According to r2SCAN meta-GGA, NiAs-type MgS has a theoretical lowest direct bandgap of 4.529 eV.
At the DFT (PBEsol) level, rocksalt BaS shows a ρ_calc of 4.410 g/cm^3, a nearest-neighbor distance averaged over all atoms of 3.171 angstrom, a lattice constant a of 6.343 angstrom and a mean distance between the barium site and the 6 closest atoms of 3.171 angstrom. Experiment gives it a density of 4.25 g/cm³ (cubic, 298 K) and a = 6.39 Å (rock salt).
At the PET-OMAD-S (machine-learned potential) level, InN shows a cell volume per atom of 15.5 Å3/atom. In the lab, it shows a volume of 15.39 Å³/atom (diffraction).
According to r2SCAN meta-GGA, AgNiAl3 (No. 156) has an intrinsic resistivity at 300 K of 6.4 μΩ cm.
According to DFT-LDA, ZrSiO4 (I41/amd) has a second-order elastic constant C33 of 491.8 GPa, a second-order elastic constant C44 of 108.5 GPa, a Hill-averaged Poisson ratio of 0.304, a longitudinal acoustic velocity (polycrystalline average) of 8.918 km/s, a transverse sound velocity vt of the polycrystalline aggregate of 4.736 km/s and a Debye characteristic temperature from elastic data of 715.8 K. Measurements on ZrSiO4 (I41/amd) find a C33 of 489.3 GPa (zircon, single crystal, 298 K, nonmetamict), a C44 of 113.5 GPa (zircon, 293 K, resonant ultrasound spectroscopy), a Poisson's ratio of 0.25 (zircon, 298 K), a longitudinal speed of sound of 8.935 km/s (zircon, single crystal, 298 K, Hill average from single-crystal elastic constants, ultrasonic pulse), a transverse speed of sound of 4.828 km/s (zircon, single crystal, 298 K, Hill average from single-crystal elastic constants, ultrasonic pulse) and a Debye temperature of 725 K (zircon, derived from elastic constants).
At the DFT (PBE) level, Al3PSb2 (I-4m2) shows an average electron effective mass of 0.18 m_e.
According to PET-OMat-S (machine-learned potential), hexagonal Na3Sb (No. 194) (biaxial ε∥ = -2%, (0001) plane) has a cell volume per atom of 28.8 Å3/atom. In the lab, unstrained Na3Sb (P63/mmc) shows a volume of 29.48 Å³/atom (diffraction).
According to spline MEAM (force field), alpha-Ti (P63/mmc) (-2.4% biaxial strain in the (0001) plane) has a lowest zone-centre optic mode frequency (negative when imaginary) of 126.1 1/cm.